Simulation summary

formula & symmetry & experimental value & method & volume per atom [Å³/atom] \\
\hline
CdHgS2 & P3m1 & - & PET-MAD-S 1.6 (machine-learned potential) & 26 \\
alpha-MnAs & P63/mmc & MnAs (Pnma): volume = 16.73 Å³/atom (diffraction) & PET-OMat-S (machine-learned potential) & 16 \\
monoclinic Nb$_{2}$As$_{3}$P & Cm & - & DFT-PBEsol & 17 \\
orthorhombic CoAuGe$_{2}$ & Pmn2$_{1}$ & - & DFT-PBE & 16 \\
orthorhombic perovskite LaScO$_{3}$ & - & volume = 13.31 Å³/atom (diffraction) & DFT-PBEsol & 13 \\
monoclinic PbSiGe$_{2}$ & Cm & - & DFT (LDA) & 25 \\
Ag2NiSn & Pmn21 & - & DFT (r2SCAN) & 17 \\
monoclinic Al$_{2}$InGaTeSe$_{3}$ & Cm & - & PBE+D3(BJ) & 27 \\
trigonal WSSe & P3m1 & - & PBE+D3(BJ) & 19 \\
wurtzite ZnS & - & volume = 19.81 Å³/atom (diffraction) & PET-OMAD-S (machine-learned potential) & 19 \\
trigonal SrAl$_{2}$Si$_{2}$ & P$\bar{3}$m1 & - & DFT-PBEsol & 22 \\
orthorhombic B$_{3}$As$_{2}$N & Cmc2$_{1}$ & - & DFT-PBEsol & 11 \\